Computed values

When AuCuV2Se4 [P-6m2] (on the lattice of AuCuV2S4) is calculated with AM05, the D(E) averaged from about 0.2 eV below to about 0.2 eV above E_F is 0.378 states/eV per atom.

We ran DFT (PBEsol) on LiVF₃ [R3̄, rhombohedral] (remark: doubtful) and found that its effective mass of electrons is 4.87 m_e.

We ran DFT (r2SCAN) on silver plumbite [C2/c, monoclinic] (-1.5% equibiaxial strain in (001)) and found that its calculated energy band gap is 1.5 eV.

When beta-lutetium disilicate (+1.2% axial strain in the [100] direction) is calculated with PBE0@PBE, the calculated minimum vertical band gap is 7.378 eV. Experiment gives unstrained Lu2Si2O7 (C2/m) an optical gap of 7.15 eV (10 K, exciton peak in synchrotron VUV luminescence excitation).

When Ge₂SiN₄ [Cc, monoclinic] (-0.5% equibiaxial strain in (001)) is calculated with DFT (PBEsol), the unit-cell parameter a is 6.721 Å, the unit-cell parameter b is 9.440 Å, the unit-cell edge length c is 5.813 Å, the density is 5.056 g/cc, the mean nearest-neighbour distance is 1.786 Å and the distance from silicon to the closest atom in its first coordination shell is 1.745 Å.

We ran MACE-MPA-0 (machine-learned potential) on cubic monostrontium ruthenate [Pm3̄m, cubic] and found that its volume per atom is 13 Å3/atom. In experiments on SrRuO3 (Pnma), the volume is 12.08 Å³/atom (diffraction).

When Ca₃NAs [Pm3̄m, cubic] (same cell size and shape as Ca₃NP) is calculated with PBE+D3 (remark: without LO-TO splitting), the maximum zone-center phonon frequency (no LO-TO splitting) is 382 cm⁻¹.

When In₅PSb₄ [R3m, rhombohedral] is calculated with DFT (PBE), the calculated energy band gap is 0.0 eV.

When Ba₅Nb₄MnO₁₅ [R3̄m, rhombohedral] is calculated with PBE+U, the magnetic moment is 0.2 μB per atom.

When VFe₆Ge₆ [P6/mmm, hexagonal] is calculated with DFT (PBE), the magnetic moment is 0.0 μB per atom.

We ran DFT (r2SCAN) on ditantalum pentoxide [Cmmm, orthorhombic] (+1.5% equibiaxial strain in (001)) and found that its lowest optical-branch frequency at the BZ center (negative for an imaginary mode) is -62.71 cm⁻¹, its average high-frequency dielectric constant is 4.902 and its n_avg (long-wavelength limit, mean over directions) is 2.214. Measurements on unstrained Ta2O5 (phase not stated) find an electronic permittivity of 4.84 (from refractive index squared) and a refractive index of 2.24 (single crystal, at 514.5 nm).

We ran DFT (LDA) on hexagonal diamond elemental silicon [P6₃/mmc, hexagonal] (remark: without LO-TO splitting) and found that its maximum zone-center phonon frequency (no LO-TO splitting) is 514 cm⁻¹. Experimentally, Si (P63/mmc) has a highest zone-centre phonon of 516 cm⁻¹ (4-layer polytype, powder, Raman at room temperature).

We ran rev-vdW-DF2 on InGaN2 [R3m] and found that its volume per atom is 14 Å3/atom.

When CdGa2O4 [Fd-3m] (on the lattice of CdIn2O4) is calculated with DFT (PBE), the mean nearest-neighbour distance is 2.190 Å and the average distance from the Ga site to its 6 nearest neighbors is 2.165 Å.

We ran MACE-MPA-0 (machine-learned potential) on CsCuI₃ [P6₃/mmc, hexagonal] and found that its heat of formation is -0.8 eV per atom.

We ran SevenNet-l3i5 (machine-learned potential) on Sr₃CrN₃ [P6₃/m, hexagonal] (remark: doubtful: it relaxed to a cell whose proportions differ from the given one's by over 8%) and found that its volume per atom is 22 Å3/atom.